DFT results

compound & space group & case & theory & remark & result & lab value \\
\hline
trigonal TiPbTeO$_{6}$ & #163 & - & HSE & - & calculated smallest valence-to-conduction band separation at the same k-point 2.65 eV & - \\
HfPd6Pb & P4/mmm & - & r²SCAN & - & volume per atom 16.3 A^3/atom & - \\
orthorhombic Ga$_{2}$InN$_{3}$ & #36 & (110) face, sites: 1 & RPA, on RPBE's structures & - & CO adsorption energy (RPA) -0.31 eV & - \\
betaII-CoLi$_{2}$SiO$_{4}$ & - & gap: HSE06, wavelength: 589, thickness: 500 & r2SCAN+U with independent particles and HSE06's gap, at 589 nm & - & refractive index at 589 nm (for photon energies below the direct gap) 1.70; birefringence at 589 nm (if below the direct band gap) 0.026 & - \\
SrSn3Se4 & Cmmm & - & HSE & - & calculated smallest valence-to-conduction band separation at the same k-point 0.08 eV; calculated SOC-corrected band gap 0.00 eV & - \\
tetragonal ordered Mg$_{0.25}$Hg$_{0.25}$Cd$_{0.5}$Te & #121 & (001) face & r²SCAN & - & surface energy γ 0.35 J m⁻² & - \\
tetragonal Ga$_{3}$CoHoGe & #139 & - & r2SCAN+rVV10 & - & shear modulus G 53 GPa; Young modulus 134 GPa & - \\
tetragonal BeHg$_{4}$Se$_{5}$ & #82 & - & HSE & - & calculated electronic band gap 0.58 eV & - \\
tetragonal IrHf$_{3}$ & #121 & interstitial carbon & r²SCAN & - & E$_{b}$ of one added C atom 0.58 eV; ΔV$_{rel}$(C_i) 11.1 Å³; ΔM$_{tot}$ of the cell on adding one C atom -0.90 μB & - \\
trigonal BaGeTeO$_{6}$ & #149 & (11$\bar{2}$2) face & r2SCAN+rVV10 & - & surface energy γ 1.00 J m⁻² & - \\
YZr4Ru5 & P4/mmm & (110) surface & r²SCAN & - & surface energy γ 2.21 J m⁻² & - \\
cubic SnAl$_{4}$Ga$_{4}$Sb$_{6}$Te & #216 & NSP calculation & r2SCAN+rVV10 & - & crystal density 4.85 g/cm³; cohesive energy per atom 3.28 eV atom⁻¹; Fermi-level density of states 0.015 per eV per atom & - \\
hexagonal GaCo$_{4}$Nd & #191 & (10$\bar{1}$0) face & r²SCAN & - & r²SCAN adsorption energy of O -1.88 eV & - \\
orthorhombic CuLa$_{2}$O$_{4}$ & #64 & (131) face & r²SCAN & - & surface energy γ 1.04 J m⁻² & - \\
monoclinic Al$_{3}$Ag$_{8}$La$_{3}$ & #12 & neutral lanthanum-site vacancy & r²SCAN & - & total magnetic moment change ΔM upon vacancy formation 0.00 μB & - \\
marcasite FeTe2 & Pnnm & - & r2SCAN+rVV10 & - & volume per atom 20.9 A^3/atom & volume 21.44 Å³/atom (diffraction) \\
rhombohedral OsHo$_{6}$O$_{12}$ & #148 & - & r2SCAN+rVV10, without spin-orbit coupling, averaged at 300 K, over all directions & - & mean hole effective mass m$_{h}$* 4.62 m_0 & - \\
orthorhombic MgFe$_{2}$O$_{9}$As$_{2}$ & #62 & neutral oxygen-site vacancy, O-rich & r2SCAN+U & - & defect formation energy 1.85 eV & - \\
NaSr15Co8Nb8O48 & F-43m & - & r2SCAN+U & - & magnetization M 0.00 μB per atom & - \\
PbGe7 & P-43m & (110) surface & r²SCAN & - & surface energy γ 0.88 J m⁻² & - \\
La3ZnO & Imma & (110) surface & r²SCAN & on (110), next to La & kinetic barrier to dissociation of surface-bound N$_{2}$ with the r2SCAN meta-GGA 0.89 eV; N$_{2}$ dissociation TS energy (r2SCAN) -2.217 eV & - \\
orthorhombic Pt$_{2}$Sc$_{5}$ & #72 & - & r²SCAN & - & crystal density 7.12 g/cm³; E$_{compound}$ − E$_{competing}$ phases 25 meV/atom; cohesive energy per atom 5.37 eV atom⁻¹; Fermi-level density of states 0.93 per eV per atom & - \\
tetragonal Xe$_{8}$F$_{56}$PI$_{7}$ & #79 & - & r2SCAN+rVV10 & - & crystal density 4.26 g/cm³; E$_{compound}$ − E$_{competing}$ phases 5 meV/atom; cohesive energy per atom 2.36 eV atom⁻¹ & - \\
rutile TaO$_{2}$ & #136 & - & r²SCAN & - & bulk modulus 274 GPa & - \\